First-principles data

crystal & symmetry & case & method & remark & result & lab value \\
\hline
WC-type niobium(III) nitride & P6̄m2 & -2.4% (101̄0) biaxial strain, out-of-plane dimension fixed & WC & - & average DOS within approximately ±0.2 eV of the Fermi level 0.122 states/eV per atom & - \\
ScAlN₂ & P4/mmm & at a pressure of 3 GPa & PBE0 & - & calculated direct band gap 2.539 eV & - \\
GaAs (gallium monoarsenide) & - & - & GFN1-xTB (tight binding) & - & isotropic shear modulus μ (Hill approximation) 29.31 GPa; aggregate Young's modulus Y (VRH) 74.85 GPa; elastic constant C11 83.56 GPa; elastic constant C12 42.15 GPa; elastic constant C44 36.99 GPa; ν_VRH 0.277 & shear modulus 46.6 GPa, Young's modulus 119 GPa (single crystal), C11 118.8 GPa (single crystal, 300 K), C12 53.8 GPa (cubic, single crystal), C44 59 GPa (cubic, single crystal, 298 K, adiabatic), Poisson's ratio 0.24 \\
InGaAl₂Sb₄ & P3m1 & ordering with P3m1 symmetry, 30% of pairs unlike & PBEsol+D3(BJ) & doubtful: it includes the strain energy of another functional's geometry & E_form -0.01 eV per atom & - \\
IrCuAl & Imma & at 12 GPa & PBE & - & average DOS within approximately ±0.2 eV of the Fermi level 0.525 states/eV per atom & - \\
HfZrN₂ & P6̄m2 & -3% uniaxial strain parallel to [0001] & PBE & - & average DOS within approximately ±0.4 eV of the Fermi level 0.226 states/eV per atom & - \\
GaAlAsSb & R3m & +4.5% shear strain between [0001] and [1-100] & PBEsol & - & E(ε) − E(0) 4.637 meV per atom; shear component of the stress tensor 1.257 GPa & - \\
w-boron nitride & - & biaxially strained by -1.2% in the (0001) plane & PET-OMAD-S (machine-learned potential) & without LO-TO splitting & maximum zone-center phonon frequency (no LO-TO splitting) 1144 1/cm & unstrained BN (hexagonal layered (h-BN), P63/mmc): highest zone-centre phonon 1365 cm⁻¹ (powder, Raman spectroscopy) \\
B₂NAs & Cmm2 & - & GW (G0W0 from PBE) & - & calculated direct band gap 1.344 eV & - \\
LaLuO₃ (lanthanum lutetium oxide) & P2₁/m & +2% (001) biaxial strain, out-of-plane dimension fixed & PBEsol & - & average of the two in-plane principal stresses (tension taken as positive) 4.715 GPa & - \\
GaAlO₃ & R3m & biaxially strained by -1.6% in the (112̄0) plane & PBEsol & - & lattice constant a 3.051 angstrom; lattice parameter c 17.26 angstrom; density 5.101 g cm⁻³; mean distance to the closest neighbouring atom 1.869 angstrom; shortest O nearest-neighbour distance 1.773 angstrom; maximum distance from O to its first-shell neighbors 2.046 angstrom & - \\
NaCl-type tin antimonide & - & - & LDA & - & volume 27.5 Å³/atom & volume 28.79 Å³/atom (diffraction) \\
Zn₂Cd₃S₄Te & I4̄m2 & - & PBEsol & - & harmonic mean of the directional hole effective masses 0.480 mₑ; isotropic shear modulus μ (Hill approximation) 18.79 GPa; aggregate Young's modulus Y (VRH) 51.19 GPa; elastic constant C11 97.15 GPa; elastic constant C12 35.24 GPa & - \\
Mo2SSe3 & P-3m1 & +1.6% biaxial strain in the (0001) plane & HSE06@PBE & - & calculated bandgap energy 0.87 eV & - \\
MoGeSi & I4mm & - & LDA (VWN) & doubtful & average DOS within approximately ±0.2 eV of the Fermi level 0.135 states/eV per atom & - \\
HfZrTiN₃ & P3m1 & - & PBEsol & - & E_form -1.94 eV per atom & - \\